{"formula": "Fr2AgBiBr5Cl", "sg": "I4mm, tetragonal", "xc": "r2SCAN", "volume per atom [Å^3/atom]": 36.0}
{"formula": "CaLaRhCu", "sg": "Amm2, orthorhombic", "xc": "r2SCAN", "volume per atom [Å^3/atom]": 23.5}
{"formula": "Hf3TiAl2C2", "sg": "P3m1", "xc": "PBEsol", "volume per atom [Å^3/atom]": 15.6}
{"formula": "MgGeO3 (magnesium metagermanate)", "sg": "P2_1/m, monoclinic", "xc": "r²SCAN+D3(BJ)", "volume per atom [Å^3/atom]": 11.9, "experiment": "MgGeO3 (C2/c): volume = 10.88 Å³/atom (293 K, diffraction)"}
{"formula": "AlGaZnO4", "sg": "R3m, rhombohedral", "xc": "LDA", "volume per atom [Å^3/atom]": 10.0}
{"formula": "CdHg4SeTe4", "sg": "R3m, rhombohedral", "case": "(11-20) in-plane biaxial strain of +4.5%", "xc": "r²SCAN+D3(BJ)", "volume per atom [Å^3/atom]": 35.2}
{"formula": "TlInPd2F6", "sg": "Fm-3m, cubic", "xc": "HSE06", "volume per atom [Å^3/atom]": 15.8}
{"formula": "Al6P5As", "sg": "C222", "xc": "GFN1-xTB (tight binding)", "volume per atom [Å^3/atom]": 21.4}
{"formula": "K2YO6Br", "sg": "Fm-3m, cubic", "xc": "vdW-DF-cx", "volume per atom [Å^3/atom]": 13.2}
{"formula": "LaAuZnGa2", "sg": "I-4m2, tetragonal", "xc": "HSE12+SOC", "volume per atom [Å^3/atom]": 20.3}
{"formula": "LaCa4Mg", "sg": "P4/mmm, tetragonal", "xc": "WC", "volume per atom [Å^3/atom]": 36.3}
{"formula": "V2Zn3", "sg": "P-1, triclinic", "xc": "HISS", "remark": "doubtful", "volume per atom [Å^3/atom]": 14.6}
{"formula": "4H-germanium", "sg": "P6_3/mmc, hexagonal", "case": "(11-20) in-plane biaxial strain of +2.4%", "xc": "HSE12s", "volume per atom [Å^3/atom]": 23.8, "experiment": "unstrained Ge (Fd-3m): volume = 22.63 Å³/atom (diffraction)"}
{"formula": "YAlPAs", "sg": "P3m1, trigonal", "xc": "WC", "volume per atom [Å^3/atom]": 26.6}
{"formula": "CaRhNiSn2", "sg": "I-4m2, tetragonal", "xc": "r2SCAN", "volume per atom [Å^3/atom]": 21.0}
{"formula": "Sr2Cd4AlInSi2", "sg": "C2", "xc": "HSE06", "volume per atom [Å^3/atom]": 24.1}
{"formula": "SrAg2Te2", "sg": "I4/mmm", "xc": "LDA", "volume per atom [Å^3/atom]": 25.4}
{"formula": "2H-tin disulfide", "sg": "P-3m1, trigonal", "case": "+1.6% [11-20] uniaxial strain", "xc": "rev-vdW-DF2", "volume per atom [Å^3/atom]": 23.1}
{"formula": "GaSb (gallium antimonide)", "xc": "r2SCAN", "volume per atom [Å^3/atom]": 28.8}
{"formula": "L12 Fe3Ga", "case": "(001) in-plane biaxial strain of -2%", "xc": "r2SCAN", "volume per atom [Å^3/atom]": 11.9, "experiment": "unstrained Fe3Ga (Pm-3m): volume = 12.67 Å³/atom (diffraction)"}
{"formula": "CdNi2Si2", "sg": "I4/mmm, tetragonal", "xc": "PET-OMat-S (machine-learned potential)", "volume per atom [Å^3/atom]": 14.7}
{"formula": "Sr2Sn4SbAs3", "sg": "Cm, monoclinic", "xc": "PBEsol", "volume per atom [Å^3/atom]": 28.2}
{"formula": "zincblende boron phosphide", "sg": "F-43m, cubic", "case": "+2% [110] uniaxial strain", "xc": "PBE0", "volume per atom [Å^3/atom]": 11.7, "experiment": "unstrained BP (F-43m): volume = 11.68 Å³/atom (diffraction)"}
{"formula": "B2NAs", "sg": "R3m, rhombohedral", "xc": "HSE06", "volume per atom [Å^3/atom]": 9.6}